Simulation summary

| Compound | Space group | System | measured | Theory | Remark | Result |
|---|---|---|---|---|---|---|
| In$_2$Ga$_2$P$_3$As (11$\bar{2}$0) surface | R3m | 6.1 Å thick film | - | PBE | - | electron affinity 4.6 eV |
| Ga$_2$Al$_2$SbAs$_3$ | Cm | - | - | PBE | - | mean atomic volume 25 Å^3/atom |
| LaPd$_2$Sb$_2$ | P4/nmm | - | - | PBEsol | - | density of states within about 0.4 eV of the Fermi energy 0.401 states/eV per atom |
| Li4SnO4 | P-1 | - | - | PBE | - | mean atomic volume 11 Å^3/atom |
| LaAgF4 | R-3m | neutral Ag vacancy, 24-atom cell, from the pure elements | - | PBEsol | - | ΔE$_f$ 0.3 eV |
| W2B | I4/mcm | neutral W vacancy, 24-atom cell | - | LDA | - | density of states within about 0.4 eV of the Fermi energy 0.508 states/eV per atom |
| FeB-type HfSi | Pnma | - | formation enthalpy -34 kcal/mol (298 K, listed as formation energy) | AM05 | doubtful: it includes the strain energy of another functional's geometry | ΔE$_f$ -0.9 eV per atom |
| ScBiSb2Te6 | Cm | sheet, 2 layers | - | rVV10 | doubtful | effective mass of electrons 0.18 m0 |
| ordered Sn$_{0.375}$Si$_{0.125}$Ge$_{0.5}$ | P$\bar{4}$3m | - | - | LDA | - | calculated E$_{gap}$ 0.0 eV |
| SnGe$_2$SeTe$_2$ (010) surface | Cm | 6.3 Å thick film | - | HSE06@PBE | - | electron affinity 4.0 eV |
| ordered GaP$_{0.5}$Sb$_{0.5}$ | Pmn2$_1$ | - | - | PBE | - | mean atomic volume 25 Å^3/atom |
| ZrTa$_5$C$_6$ | P$\bar{3}$m1 | boron on the carbon site (site 3 of 3), B doping level: 4.17% | - | PBEsol | - | density of states within about 0.4 eV of the Fermi energy 0.307 states/eV per atom |
| Ta$_3$Nb$_3$C$_5$N | Pm | - | - | r2SCAN | - | density ρ 10.35 g/cm^3; average distance from each atom to its closest neighbor 2.136 Å; cell length a 5.211 Å; lattice parameter b 2.995 Å; unit-cell parameter c 9.207 Å; β (conventional cell) 91.14 degrees |
| ordered HfSe$_{0.75}$Te$_{1.25}$ | P3m1 | iodine on the tellurium site (site 1 of 5), 1/15 substitution | - | vdW-DF-cx | doubtful: it includes the strain energy of another functional's geometry | substitution energy E$_{sub}$ -0.5 eV |
| orthorhombic FeSe$_2$ (100) surface | - | 11.7 Å thick film | - | LDA | doubtful | average distance from each atom to its closest neighbor 2.258 Å; film thickness (nucleus to nucleus) 11.51 Å; closest atom–atom distance 2.189 Å |
| ZnAl2 | P-3m1 | Mg substituting for Zn, under -3% of biaxial strain in the (0001) plane ({111} on the underlying cubic axes), 1 in 9 | - | LAK | doubtful | density of states within about 0.4 eV of the Fermi energy 0.304 states/eV per atom |
| stishovite (SiO$_2$) | P4$_2$/mnm | (110) surface, 11.9 Å thick film | bulk SiO2 (P42/mnm): optical gap 8.75 eV (single crystal, 290 K, optical absorption threshold) | HSE06@PBE | - | calculated E$_{gap}$ 5.8 eV |
| PtPdSe2S2 | Pc | sheet, 2 layers | - | PBEsol | - | calculated smallest direct gap 0.864 eV |
| WMoS2Se2 | P3m1 | Bi substituting for S (next to 3 W), under +1.5% of biaxial strain in the (0001) plane, 1 in 8 | - | PBE+D3(BJ) | doubtful: the moment doesn't fit the electron count, so bands are partly filled on this k-mesh | M$_{tot}$ per cell 0.849 μB; largest atomic spin magnetic moment 0.097 μB |
| Li4Cd2PbSn | R-3m | - | - | PBE | doubtful | density of states within about 0.4 eV of the Fermi energy 0.293 states/eV per atom |
| alpha-Pt$_2$Si | - | zinc on the silicon site, 1/8 substitution | - | PBEsol | - | substitution energy E$_{sub}$ 1.0 eV |
| GeBi$_2$S$_2$Te$_2$ | R$\bar{3}$m | - | - | PBE | - | cell length a 4.126 Å; unit-cell parameter c 39.37 Å; density ρ 6.949 g/cm^3; average distance from each atom to its closest neighbor 2.910 Å; closest atom–atom distance 2.750 Å |
| Ga$_2$CS (11$\bar{2}$0) surface | R3m | 8.8 Å thick film | - | PBEsol | - | average distance from each atom to its closest neighbor 2.063 Å; film thickness (nucleus to nucleus) 7.482 Å; closest atom–atom distance 1.914 Å |
| HfGeO4 | I41/a | (001) surface, 7.9 Å film | - | PBE | - | specific surface energy 0.9 J/m² |